{"formula": "NaLiTa2O6", "sg": "R3", "xc": "DFT (PBE)", "static dielectric constant ε_0": 49.8}
{"formula": "aluminium tribromide", "sg": "C2/m", "xc": "PBE+D3(BJ)", "static dielectric constant ε_0": 6.6}
{"formula": "WSrBa2O6", "sg": "R-3", "xc": "DFT-LDA", "calculated minimum vertical band gap [eV]": 2.943}
{"formula": "GePb2C2", "sg": "R3m", "xc": "DFT-LDA", "N(E) within ~0.2 eV of E_F [states/eV per atom]": 0.386}
{"formula": "GeSi2", "sg": "P3m1", "case": "+1% uniaxial strain along [0001]", "xc": "r2SCAN meta-GGA", "m_e* [mₑ]": 0.27}
{"formula": "GeSi3O8", "sg": "C2/m", "case": "-1% biaxial strain in the (100) plane", "xc": "DFT (PBEsol)", "remark": "without LO-TO splitting", "highest Γ-point phonon frequency [cm^-1]": 908}
{"formula": "Ta3Eu2RbO10", "sg": "P4/mmm", "xc": "PBE+U", "a [Å]": 3.964, "lattice parameter c [Å]": 15.50}
{"formula": "LaSc2S4I", "sg": "P4/mmm", "case": "-1% uniaxial strain along [100]", "xc": "DFT (PBEsol)", "remark": "without LO-TO splitting", "highest Γ-point phonon frequency [cm^-1]": 324}
{"formula": "fluorite-type In2Au", "xc": "AM05", "mean atomic volume [A^3/atom]": 23.4, "measured": "volume 22.91 Å³/atom (diffraction)"}
{"formula": "CuAl", "sg": "P-6m2", "case": "+1% uniaxial deformation along [1-100]", "xc": "PET-MAD-S 1.6 (machine-learned potential)", "remark": "without LO-TO splitting", "highest Γ-point phonon frequency [cm^-1]": 312}
{"formula": "GaAlN2", "sg": "P3m1", "xc": "DFT-LDA", "m_e* [mₑ]": 0.25}
{"formula": "Pb2SeTe", "sg": "R-3m", "case": "-0.5% equibiaxial strain in (0001)", "xc": "GFN1-xTB (tight binding)", "mean atomic volume [A^3/atom]": 27.8}
{"formula": "GeSi3", "sg": "Fmm2", "xc": "DFT (PBEsol)", "bulk modulus [GPa]": 77}
{"formula": "Mo3Hf3C2N4", "sg": "P3m1", "case": "-0.75% equibiaxial strain in (11-20)", "xc": "PET-MAD-S 1.6 (machine-learned potential)", "E(ε) − E(0) [meV/atom]": 2.421, "average of the two in-plane principal stresses (tension taken as positive) [GPa]": -4.474}
{"formula": "Cu7MnSb4", "sg": "Amm2", "xc": "DFT (PBE)", "mean atomic volume [A^3/atom]": 16.8}
{"formula": "Al3ScB2N6", "sg": "P3m1", "case": "at p = 16 GPa", "xc": "GW (G₀W₀@PBE)", "calculated energy gap [eV]": 4.10}